Calculated properties

Task: estimate the r2SCAN+rVV10 result for rhombohedral MoS2.
Answer: mh* (harmonic average over directions) 0.767 m_e
Experiment gives MoS2 (2H, P63/mmc) a hole mass of 0.8 m_e (in the basal plane, 20 K, ARPES).

Task: estimate the PBEsol result for Cd3Zn3Se5Te (P3m1) (+0.8% biaxial strain in the (0001) plane).
Answer: V/N 26 Å^3/atom

Task: estimate the vdW-DF2 result for rocksalt NbC (+1.12% shear deformation between [110] and [001]) (remark: doubtful: the differences between the cells may be largely numerical noise or rounding).
Answer: electronic density of states near the Fermi level (within about 0.2 eV) 0.409 states/eV per atom and mean carrier speed at the Fermi energy 7.354 10⁵ m/s

Task: estimate the PBEsol result for Ag2SnBiTe4 (Cmmm).
Answer: V/N 28 Å^3/atom

Q: What does HSE06 give for La4Tl3 (R-3)?
A: The theoretical VBM–CBM gap is 0.0 eV.

Q: What does PET-OMAD-S (machine-learned potential) give for Ga2Al6N4Sb3As (Cm) (+4.5% uniaxial strain along [010])?
A: The V/N is 18 Å^3/atom.

Task: estimate the LDA result for KRb3Li4Te4 (I4mm) (-0.5% biaxial strain in the (001) plane).
Answer: effective mass of electrons 0.23 m_e

Q: What does PBEsol give for Ti2MnRh2PdGa2 (P-4m2) (remark: without LO-TO splitting)?
A: The highest-frequency Γ mode without LO–TO splitting is 304 1/cm.

Q: What does r2SCAN+D3(BJ) give for TlOBr (Pmmn)?
A: The bulk modulus B is 31 GPa.

Task: estimate the EAM (force field) result for FeCo3Pt (P2_1/m).
Answer: V/N 12 Å^3/atom

Q: What does r²SCAN give for Ba2LuO3F (P4/nmm)?
A: The mh* (harmonic average over directions) is 1.431 m_e.

Task: estimate the r²SCAN result for FeCo2Ni (I-4m2) (+1.6% biaxial strain in the (001) plane, other dimensions held).
Answer: electronic density of states near the Fermi level (within about 0.2 eV) 0.733 states/eV per atom, mean carrier speed at the Fermi energy 3.878 10⁵ m/s, spin polarization near EF -63.29 %, maximum site-projected spin moment 2.997 Bohr magnetons, mL (most magnetic element) 0.055 Bohr magnetons and energy difference ΔE with respect to the unstrained lattice 6.989 meV per atom

Task: estimate the HSEsol result for C14H4Te12 (P-1).
Answer: theoretical direct band gap 1.042 eV

Task: estimate the r²SCAN result for ordered In0.625Al0.375P0.5Sb0.5 (R3m) ((0001) in-plane biaxial strain of -0.8%).
Answer: V/N 28 Å^3/atom

Q: What does rev-vdW-DF2 give for FeGe4O4 (Ibam) (remark: doubtful: two programs disagree under rev-vdW-DF2)?
A: The V/N is 16 Å^3/atom.

Q: What does HSE06 give for TaNb2SiC4 (P3m1) (P3m1 atomic arrangement with 10% mixed pairs) (remark: doubtful: it includes the strain energy of another functional's geometry)?
A: The ΔEf is 0.0 eV atom⁻¹.

Task: estimate the r2SCAN+SOC result for In4SeS (R-3m) (at 1 GPa).
Answer: electronic density of states near the Fermi level (within about 0.4 eV) 0.318 states/eV per atom

Task: estimate the BLYP result for SrNi2GaAl (I-4m2).
Answer: electronic density of states near the Fermi level (within about 0.2 eV) 0.636 states/eV per atom

Task: estimate the r²SCAN result for SrHfGe2O6 (F-43m).
Answer: V/N 12 Å^3/atom

Q: What does PET-OMat-S (machine-learned potential) give for Rb3TcH6 (Fm-3m) (remark: without LO-TO splitting)?
A: The highest-frequency Γ mode without LO–TO splitting is 1705 1/cm.

Task: estimate the r2SCAN+D3(BJ) result for SnO (Cmce) (at 2 GPa).
Answer: mh* (harmonic average over directions) 0.742 m_e

Task: estimate the HSE06 result for 6H-ZnS (under uniaxial strain of -3% in the [11-20] direction) (remark: doubtful: the cell may not be fully relaxed).
Answer: theoretical direct band gap 3.217 eV, energy difference ΔE with respect to the unstrained lattice 6.128 meV per atom and uniaxial stress (+ tensile, − compressive) -3.721 GPa
As measured, unstrained ZnS (6H, P63mc) has a band gap of 3.84 eV.

Q: What does PBEsol+DMFT give for Zr3TiC2Sn2 (P3m1)?
A: The largest paramagnetic-state d-shell local moment at long times is 0.085 Bohr magnetons, the maximum equal-time d-shell moment is 1.560 Bohr magnetons and the quasi-particle mass in units of the bare band mass is 1.036.

Task: estimate the HSE06 result for NaLaIn2I6 (R3).
Answer: lattice parameter a 8.551 Å, lattice parameter c 21.99 Å, ρ_calc 4.125 g cm⁻³, mean NN distance 3.236 Å, distance from sodium to the closest atom in its first coordination shell 3.227 Å and first-shell Na bond distance (max.) 3.326 Å

Q: What does BEEF-vdW give for CsYMnCl6 (P-31c) (remark: doubtful: it includes the strain energy of another functional's geometry)?
A: The ΔEf is -2.1 eV atom⁻¹.

Q: What does PBEsol give for Sr4RhAg3 (R-3m)?
A: The theoretical VBM–CBM gap is 0.0 eV.

Q: What does MACE-MPA-0 (machine-learned potential) give for CdSn3Se4 (R-3m) (R3m atomic arrangement with 25% mixed pairs)?
A: The elastic stiffness coefficient c44 is 22.71 GPa, the maximum phonon frequency at Γ (simulation cell) is 152.0 1/cm, the ΔE vs. R-3m order is 0.189 meV per atom, the isotropic Poisson ratio (VRH) is 0.346, the speed of sound (longitudinal, polycrystalline) is 3.426 km s⁻¹ and the vt (polycrystal) is 1.661 km s⁻¹.

Q: What does SOGGA11 give for Sr2ZnPBi (Cmc2_1) (at a pressure of 8 GPa) (remark: doubtful: the gap is so narrow that the bands may be crossed or inverted)?
A: The theoretical VBM–CBM gap is 0.0 eV.

Q: What does rMS-RPBEl give for GaIn4AsBi4 (R3m) (remark: doubtful: it includes the strain energy of another functional's geometry)?
A: The ΔEf is 0.0 eV atom⁻¹.

Q: What does HSE06 give for Zr4C2TeSe (P-6m2)?
A: The electronic density of states near the Fermi level (within about 0.2 eV) is 0.189 states/eV per atom.

Q: What does r²SCAN give for YRh2P2 (P4/nmm) (under uniaxial strain of -1% in the [001] direction)?
A: The lattice parameter a is 4.115 Å, the lattice parameter c is 9.361 Å, the ρ_calc is 7.474 g cm⁻³, the mean NN distance is 2.487 Å, the distance from phosphorus to the closest atom in its first coordination shell is 2.313 Å and the first-shell P bond distance (max.) is 2.435 Å.

Q: What does SevenNet-l3i5 (machine-learned potential) give for In2GaAlN4 (Imm2) (-1% biaxial strain in the (001) plane)?
A: The energy difference ΔE with respect to the unstrained lattice is 1.408 meV per atom and the average in-plane normal stress (+ tensile, − compressive) is -1.669 GPa.